DFT results

Q: What does GFN1-xTB (tight binding) give for In3AlGa2N6 (P31m) (+1.5% uniaxial strain along [0001])?
A: The volume is 15.0 Å3/atom.

Q: What does GW (G0W0@PBE) give for tetragonal ZnPbTe2 (#115)?
A: The theoretical smallest valence-to-conduction band gap at the same k-point is 1.777 eV.

Task: estimate the GFN1-xTB (tight binding) result for rock-salt AgCl (Fm-3m) (+1.5% biaxial strain in the (110) plane).
Answer: volume 21.9 Å3/atom
Experimentally, unstrained AgCl (Fm-3m) has a volume of 21.33 Å³/atom (diffraction).

Task: estimate the DFT (PBEsol) result for a 2D sheet of plumbous oxide (PbO) (remark: doubtful: two programs disagree under PBEsol).
Answer: IP 4.88 eV

Task: estimate the DFT (PBEsol) result for trigonal InNiCo (#156).
Answer: mean density of states in a window of roughly ±0.2 eV centred on EF 1.025 states/eV per atom, spin polarization ratio near the Fermi energy -46.66 % and maximum local spin moment 1.044 μB

Q: What does HSE06@PBE give for a 2D sheet of ReWNbS6 (ΔL/L0 = +1% along the in-plane direction orthogonal to a shortest lattice vector, other dimensions clamped) (remark: doubtful: the step to a band edge, which was taken from another method's bands, may not hold here)?
A: The E_vac − E_CBM is 4.14 eV.

Task: estimate the DFT (PBEsol) result for cubic nickel (Ni) (#225).
Answer: ΘD (elastic) 524.7 K
Experimentally, it has a Debye temperature of 450 K (fcc).

Q: What does DFT (PBE) give for α-caesium chloride (#221) ((110)-plane biaxial strain: +0.75%)?
A: The static dielectric constant is 10.4.
As measured, unstrained CsCl (Pm-3m) has a static permittivity of 7.2 (table mostly at 300 K).

Task: estimate the DFT (PBE) result for a sheet of Mo3WS8.
Answer: formation energy from the elements -0.71 eV per atom

Task: estimate the rVV10 result for tetragonal HgPb3O4 (#123) (remark: doubtful).
Answer: mean bond length between the Hg site and its 2 nearest neighbours 2.338 Å

Q: What does SevenNet-0 (machine-learned potential) give for tetragonal Pd2LaGe2 (#139) (+1% [100] uniaxial strain)?
A: The strain energy per atom is 0.436 meV per atom and the uniaxial normal stress (compression negative) is 0.705 GPa.

Task: estimate the PBE+D3(BJ) result for A7 elemental antimony.
Answer: volume 29.8 Å3/atom
In the lab, it shows a volume of 29.99 Å³/atom (78 K, diffraction).

Task: estimate the HSE06@PBE result for a 2D sheet of platinum(IV) selenide (PtSe2) (at the lattice parameters of HfSe2).
Answer: E_vac − E_CBM 4.29 eV

Task: estimate the DFT (PBEsol) result for hexagonal Co7Ir (#187) ((0001)-plane biaxial strain: -1.5%).
Answer: a-axis lattice constant 2.492 Å, c lattice constant 16.11 Å, crystallographic density Dx 11.59 g cm⁻³, mean nearest-neighbour distance 2.436 Å, shortest Ir nearest-neighbour distance 2.492 Å and distance from Ir to its farthest first-shell neighbor 2.600 Å

Q: What does DFT (PBE) give for tetragonal TaTiN2 (#123)?
A: The formation energy from the elements is -1.31 eV per atom.

Q: What does WC give for tetragonal TiNbN2 (#123) ((100) in-plane biaxial strain of +2%, no out-of-plane cell relaxation)?
A: The theoretical band gap is 0.00 eV.

Q: What does PET-MAD-S 1.6 (machine-learned potential) give for monoclinic TaSbO5 (#6)?
A: The bulk elastic modulus is 194 GPa.

Task: estimate the HSE06@PBE result for SiGeAs2O (P21).
Answer: theoretical band gap 1.51 eV

Q: What does PET-OMat-S (machine-learned potential) give for Hf3Ta2Ga3 (P63/mcm)?
A: The GH is 76.83 GPa, the VRH Young's modulus is 194.9 GPa, the C11 is 246.9 GPa, the C12 is 121.2 GPa, the C13 is 52.45 GPa and the C33 is 318.1 GPa.

Task: estimate the vdW-DF-C09 result for rhombohedral Bi2Au2PNCl2 (#160).
Answer: volume 23.0 Å3/atom

Task: estimate the DFT (PBE) result for trigonal Co2Ir (#156) (at 6 GPa).
Answer: net magnetic moment μ 0.00 μ_B/atom

Task: estimate the DFT (r2SCAN) result for HfSiO4 (F222).
Answer: theoretical smallest valence-to-conduction band gap at the same k-point 5.315 eV

Task: estimate the vdW-DF-cx result for AuCuSn8 (C222) (+0.8% uniaxial strain along [010]).
Answer: volume 25.1 Å3/atom

Task: estimate the DFT (PBE) result for SrPbRu2O6 (Pmma) (Pmma order with 33% unlike pairs).
Answer: volume 12.5 Å3/atom